| formula | symmetry | system | functional | remark | calculated E_gap [eV] | experiment |
|---|---|---|---|---|---|---|
| Cs4HFCl2 | Cmmm | - | PBE0@PBE | - | 5.2 | - |
| ordered W₀.₅Mo₀.₅N | Imm2, #44 | -1% strain applied along the [100] axis | r2SCAN | - | 0.0 | - |
| AsNa₆PS₄Se₄ | P1, #1 | - | HSE06@PBE | - | 2.0 | - |
| strontium lead titanium oxide Sr₂PbTiO₆ | P4/mmm, #123 | - | PBEsol | doubtful | 1.2 | - |
| AgTlTeO3 | Iba2 | +3.38% shear strain between [100] and [010] | PBE | - | 2.0 | - |
| CaPb9Co2 | P6/mmm | - | PBE | - | 0.0 | - |
| TaRuIrCo | Pmmm | +0.8% uniaxial strain along [100] | PBEsol | - | 0.0 | - |
| cadmium zinc sulfide CdZn₅S₆ | P3m1, #156 | -1.5% (0001) biaxial strain | PBEsol | - | 1.5 | - |
| Hg4TeSSe2 | Pm | - | r2SCAN+rVV10 | - | 0.0 | - |
| AgBrClLi | P3m1, #156 | +2% (101̄0) biaxial strain | r2SCAN | - | 2.5 | - |
| ordered Hf₀.₂₅Zr₀.₂₅Ti₀.₅Se₂ | P2/m, #10 | - | PBE+D3(BJ) | - | 0.0 | - |
| CaHfO₂S | P4/mmm, #123 | under 9 GPa | PBE0@PBE | - | 4.6 | - |
| HfSn2S6 | C2/m | at 4.5 GPa | rSCAN | - | 0.4 | - |
| ordered ScIn₀.₅Al₀.₅O₃ | R3, #146 | - | PBE | - | 3.6 | - |
| corundum-type indium sesquioxide | - | - | TASK | - | 2.7 | optical gap 3.7 eV (corundum (α)) |
| tantalum tungsten carbide Ta₃WC₄ | C2/c, #15 | under uniaxial strain of +1.6% in the [100] direction, other dimensions fixed | LDA | - | 0.0 | - |
| ordered Zn₀.₅Cd₀.₅O | P4/mmm, #123 | under biaxial strain of +3.6% in the (100) plane, other dimensions fixed | SCAN | - | 0.0 | - |
| ordered AlAs₀.₅Sb₀.₅ | R3m, #160 | - | PBE | - | 0.4 | - |
| NaIO2F2 | Cmcm | - | PBEsol | - | 4.2 | - |
| ordered In₀.₈₇₅Ga₀.₁₂₅Te₀.₅Se₀.₅ | Pm, #6 | - | PBE0@PBE | doubtful: a single step from semilocal orbitals may not be sound here | 1.3 | - |
| MoSTe | - | atomically thin sheet, lattice parameters set to HfSTe values | PBE | - | 0.0 | - |
| Ga₂NP | P3m1, #156 | +1.5% strain applied along the [112̄0] axis | LDA | - | 0.0 | - |
| Na3OCl | Pm-3m | +2% biaxial strain in the (111) plane, other dimensions held | PBEsol+D3(BJ) | - | 2.1 | - |
| FHZn | F4̄3m, #216 | - | HSE06@PBE | - | 3.3 | - |
| ordered NaTa₀.₅Nb₀.₅O₃ | R3̄, #148 | - | HSE03 | - | 3.4 | - |
| aluminum lutetium oxide AlLuO₃ | P3m1, #156 | - | HSE06 | - | 4.8 | - |
| PbGe2SiO8 | P2 | - | HSE06@PBE | - | 2.4 | - |
| intermetallic MnHg₂Ga₂ | Fmmm, #69 | -3.6% (001) biaxial strain | PBE | not the ground state | 0.0 | - |
| AsGa₃P₂ | P4̄m2, #115 | under uniaxial strain of +2.25% in the [100] direction, other dimensions fixed | PBE | - | 1.1 | - |
| WMoS4 | - | sheet, -0.75% uniaxial strain in its plane, at right angles to a shortest lattice vector | GFN1-xTB (tight binding) | - | 1.8 | - |
| AgAlSSe | R3m, #160 | -3% (0001) biaxial strain | PBE | - | 0.0 | - |
| intermetallic La₂Ni₂In | P4/mbm, #127 | +3% shear deformation between [110] and [001] | LAK | - | 0.0 | unstrained La2Ni2In (P4/mbm): band gap 0 eV (a metal, no gap) |